Calculated properties

DFT-LDA predicts that GaAl5P6 (No. 8) (under uniaxial strain of -0.8% in the [010] direction) has a hole effective mass (harmonic mean over directions) of 0.304 m_e. DFT-LDA predicts that ZrPdSe4 (No. 10) (under uniaxial strain of +2.4% in the [001] direction) has an atomic volume of 21.5 Å³ per atom. vdW-DF2 gives Au5Sb (No. 155) a near-Fermi-level density of states (DOS, window half-width ≈ 0.2 eV) of 0.365 states/eV per atom, a Voigt–Reuss–Hill shear modulus of 12.56 GPa, a Young's modulus E in the Hill approximation of 35.99 GPa, a C11 of 97.82 GPa, a C12 of 81.17 GPa and a C13 of 83.32 GPa. In the lab, Ba2BiTaO6 (R-3) shows a band gap of 3.2 eV (film, 40 nm, optical absorption). HSE06@PBE predicts that Ba2BiTaO6 (C2/m) (-0.5% biaxial strain in the (100) plane) (remark: doubtful: the step to a band edge, which was taken from another method's bands, may not hold here) has a computed lowest direct band-gap energy E_dir of 3.653 eV. SevenNet-0 (machine-learned potential) predicts that Ba2ZrNbO6 (P4/mmm) has a C44 of 62.65 GPa, a VRH Poisson's ratio of 0.289, a speed of sound (longitudinal, polycrystalline) of 6.314 km/s, a transverse elastic wave velocity in the polycrystal of 3.437 km/s and a Debye temperature from elastic wave velocities of 464.1 K. HSE06@PBE predicts that cesium hexabromoselenate (No. 225) has a computed bandgap of 2.54 eV. revPBE predicts that Al2CS (P3m1) (remark: doubtful: it includes the strain energy of another functional's geometry) has a ΔH_f of -0.45 eV per atom. DFT (PBE) predicts that Ta2ZnSi (Pmmm) (remark: doubtful) has a ⟨v_F⟩ of 5.653 10⁵ m/s. DFT (PBEsol) gives MgZnSe2 (No. 160) (4.5 GPa) an electron band mass of 0.14 m_e. HSE06@PBE predicts that bismuth oxyselenide (No. 139) has a computed bandgap of 1.20 eV. PET-OMAD-S+D3(BJ) (machine-learned potential) gives Al4Te2SeS (No. 156) a lowest q = 0 optical phonon frequency ν_opt (minus sign if imaginary) of 26.75 cm^-1. r2SCAN meta-GGA gives Nb3WO8 (No. 65) (ε_biax = +1.5% in the (100) plane, all other strains zero) (remark: doubtful) a strain-induced change in total energy of 9.568 meV per atom. DFT (PBEsol) predicts that Ru4Pt2NiAl7 (P4mm) has an atomic volume of 13.3 Å³ per atom. GFN1-xTB (tight binding) predicts that Al3PAs2 (P3m1) (-3% uniaxial strain along [11-20]) has a strain-induced change in total energy of 5.687 meV per atom and a σ_uniaxial (tensile > 0) of -2.901 GPa. DFT (PBE) predicts that RuFeAl2 (P4/mmm) (at 4 GPa) has an atomic volume of 12.6 Å³ per atom. PET-MAD-S 1.6 (machine-learned potential) predicts that InGaAlAs3 (No. 156) (remark: without LO-TO splitting) has a highest Γ-point phonon frequency of 369 cm^-1. MACE-MPA-0 (machine-learned potential) predicts that CdHg2Se3 (No. 21) (remark: without LO-TO splitting) has a highest Γ-point phonon frequency of 163 cm^-1. rigid-ion Morse (force field) gives SnGeO4 (No. 119) a lowest q = 0 optical phonon frequency ν_opt (minus sign if imaginary) of 193.4 cm^-1. DFT-LDA predicts that a freestanding sheet of Bi2Te2Se (under an in-plane biaxial strain of -0.8%) (remark: doubtful: the k-points may have missed a band edge, or a crossing of bands) has a computed bandgap of 0.84 eV. PET-OMat-S (machine-learned potential) predicts that Ge7Sn5 (No. 146) has a bulk modulus B_0 of 47 GPa. B3LYP gives GeSiO4 (No. 65) a computed bandgap of 5.38 eV. DFT (PBE) gives Sc2InAlN4 (No. 8) a ΔH_f of -1.07 eV per atom. DFT-LDA gives NiCu2Al (No. 10) a near-Fermi-level density of states (DOS, window half-width ≈ 0.2 eV) of 0.446 states/eV per atom and a ⟨v_F⟩ of 5.406 10⁵ m/s. r2SCAN meta-GGA predicts that VSnSe4 (P2/m) has a near-Fermi-level density of states (DOS, window half-width ≈ 0.4 eV) of 0.474 states/eV per atom and a highest spin magnetic moment among all atomic sites of 1.379 μ_B.